crystal  space group  case  theory  mean atomic volume [Å^3/atom]  expt.
Ru2CoPdSi8  P4mm  -  DFT-PBE  14.8  -
Zn6SSe5  P3m1, #156  -  Stillinger-Weber (force field)  22.3  -
vanadium hemicarbide  Fd-3m, #227  -  GFN1-xTB (tight binding)  10.9  V2C (Pbcn): volume = 10.99 Å³/atom (diffraction)
pre-perovskite PbTiO3  I4/m  -2% uniaxial strain along [001]  PET-MAD-S 1.6 (machine-learned potential)  14.6  unstrained PbTiO3 (I4/m): volume = 14.65 Å³/atom (293 K, diffraction)